According to DFT-PBE, MgCuSe2 [P3m1] (+1.5% shear strain between [11-20] and [0001]) has a DOS(E_F) of 0.607 states/eV per atom, an average Fermi velocity of 3.208 10⁵ m/s, a strain-induced change in total energy of 0.123 meV per atom and a shear stress τ of 0.110 GPa.

At the DFT-PBEsol level, tetragonal Ge1 Hf1 O8 Si1 Ti1 [I-4m2] (external pressure of 10 GPa) shows a unit-cell parameter a of 6.365 Å, a unit-cell parameter c of 6.117 Å, a density of 6.098 g/cm3, an average nearest-neighbor distance of 1.754 Å, a shortest bond length from Ti to its first coordination sphere of 1.764 Å and a first-shell Ti bond distance (max.) of 1.764 Å.

At the PET-OMat-S (machine-learned potential) level, MgO [P42/mnm] shows an average volume per atom of 13 Å³ per atom. As measured, MgO (Fm-3m) has a volume of 9.33 Å³/atom (diffraction).

At the DFT-PBE level, monoclinic Al1 As2 Bi2 Ga2 In1 [Pm] (sheared by +1.2% between the [001] and [010] axes) shows a theoretical energy gap of 0.0 eV.

At the DFT-PBE level, KPtS6I [P312] (+1.5% biaxial strain in the (10-10) plane) shows a DOS within ~0.2 eV of E_F of 0.847 states/eV per atom.

According to DFT-PBEsol, rhombohedral B1 In1 P2 [R3m] (external pressure of 1.5 GPa) has a unit-cell parameter a of 3.596 Å, a unit-cell parameter c of 18.76 Å, a density of 4.447 g/cm3, an average nearest-neighbor distance of 2.108 Å, a shortest bond length from B to its first coordination sphere of 1.928 Å and a first-shell B bond distance (max.) of 2.156 Å.

At the DFT-PBE level, MgCu2-type LaAl2 shows an average volume per atom of 23 Å³ per atom.

According to WC, cubic Fe1 Ni1 [Pm-3m] has a DOS within ~0.2 eV of E_F of 1.537 states/eV per atom, an average Fermi velocity of 2.489 10⁵ m/s, a spin polarization near E_F of -81.13 % and a highest spin magnetic moment among all atomic sites of 2.733 Bohr magnetons. Experiment gives Fe0.5Ni0.5 (alloy, Fm-3m) an ordered moment of 2.54 μB (single crystal, for Fe, 300 K, disordered, neutron scattering).

At the MACE-MPA-0 (machine-learned potential) level, orthorhombic La1 Pt2 Rh2 Sm1 [Imm2] (remark: without LO-TO splitting) shows a highest optical phonon frequency at Γ of 213 cm-1.

At the DFT (LDA) level, tetragonal B1 Li1 Se4 Si1 [I-4] (remark: doubtful: it includes the strain energy of another functional's geometry) shows a formation enthalpy of -0.5 eV atom⁻¹.

According to DFT-PBE, wurtzite GaN [P63mc] (remark: without LO-TO splitting) has a highest optical phonon frequency at Γ of 659 cm-1. Measurements on it find a highest zone-centre phonon of 692 cm⁻¹ (300 K, inelastic x-ray scattering).

According to DFT-PBE, orthorhombic Al1 B2 N3 [Cmc21] has a theoretical energy gap of 4.2 eV.

According to DFT-PBEsol, orthorhombic Hg2 S1 Sn2 Te3 [Pmmm] has an average volume per atom of 27 Å³ per atom.

According to PBE+U, monoclinic Co1 Li3 O8 P2 [P21/m] has a net magnetization of 0.0 μB per atom.

According to SevenNet-0 (machine-learned potential), orthorhombic C2 Co1 Fe1 [Pmc21] (remark: doubtful: it relaxed to a cell whose proportions differ from the given one's by over 8%) has an average volume per atom of 7 Å³ per atom.

At the DFT-PBE level, hexagonal Ge6 Mn6 Ti1 [P6/mmm] shows a formation enthalpy of -0.2 eV atom⁻¹.

At the SCAN level, monoclinic As7 Ga8 P1 [Cm] (sheared by +3.6% between the [001] and [010] axes) shows an average electron effective mass of 0.03 m_0.

At the DFT (r2SCAN) level, monoclinic Pb8 Se7 Te1 [C2/m] (ε_biax = +2% in the (100) plane) shows a strain-induced change in total energy of 5.163 meV per atom and a half-trace of the in-plane stress tensor (compression negative) of 1.371 GPa.

According to DFT-PBEsol, rhombohedral Cd1 Hg1 Se2 [R3m] has an average volume per atom of 29 Å³ per atom.

At the WC level, a two-dimensional (2D) nanosheet of Ge1 Sb2 Se2 Te2 (uniaxially strained by +1.5% along a shortest lattice vector) (remark: doubtful) shows an EA of 5.3 eV.

At the hybrid DFT (HSE06) level, monoclinic In1 La1 N6 Sc4 [C2/m] shows a theoretical energy gap of 1.9 eV.

According to PET-OMAD-S (machine-learned potential), tetragonal Ag4 B1 Cl1 N2 [P4/mmm] has a lowest zone-centre optic mode frequency (negative when imaginary) of 27.93 cm-1.

According to DFT-PBE, tetragonal H2 Se1 Si1 [P4/mmm] has a density of 3.266 g/cm3, an average nearest-neighbor distance of 1.874 Å, a unit-cell parameter a of 3.380 Å, a unit-cell parameter c of 4.854 Å and an average distance from the Se site to its 2 nearest neighbors of 2.427 Å.

According to DFT (LDA), monoclinic Ga2 Ni3 Sn2 [Cm] has a theoretical energy gap of 0.0 eV.

According to DFT (r2SCAN), rhombohedral Cd2 Ge1 O6 Si1 [R3] ([0001] axis strained by +2.4%, remaining dimensions unchanged) has a lowest zone-centre optic mode frequency (negative when imaginary) of 108.7 cm-1, a mean high-frequency relative permittivity of 4.058, a static refractive index n(0) averaged over directions of 2.014 and a birefringence Δn (n_e − n_o) of 0.080.

At the rigid-ion Morse (force field) level, tetragonal Ba1 O6 Sr1 Ti2 [P4/mmm] (ε_[110] = +2%, uniaxial) shows an average volume per atom of 13 Å³ per atom.

According to DFT-PBEsol, orthorhombic Ge1 Sc2 Se1 Te3 [Imm2] (ε_[001] = -0.75%, uniaxial) has a unit-cell parameter a of 5.715 Å, a cell parameter along the b axis of 5.807 Å, a unit-cell parameter c of 11.14 Å, a density of 5.609 g/cm3, an average nearest-neighbor distance of 2.751 Å and a shortest bond length from Ge to its first coordination sphere of 2.592 Å.

At the PET-OMAD-S (machine-learned potential) level, tetragonal Bi1 Ge1 Sb1 Se4 [I-4m2] shows an average volume per atom of 26 Å³ per atom.

According to rev-vdW-DF2, Pb4SiC3 [P3m1] (at 6 GPa) has a unit-cell parameter a of 3.609 Å, a unit-cell parameter c of 13.58 Å, a density of 9.682 g/cm3, an average nearest-neighbor distance of 2.242 Å, a shortest bond length from C to its first coordination sphere of 1.746 Å and a first-shell C bond distance (max.) of 2.574 Å.

According to HSE06@PBE, rhombohedral C1 O1 Zn3 [R32] has a theoretical smallest direct gap of 2.530 eV.

At the DFT-PBEsol level, orthorhombic N2 Nb1 Ta1 [Amm2] (ordered, space group Amm2, 58% unlike pairs) shows a theoretical energy gap of 0.0 eV.

According to DFT (r2SCAN), tetragonal Al3 As2 P1 [I-4m2] has a m_h* (harmonic average over directions) of 0.298 m_0.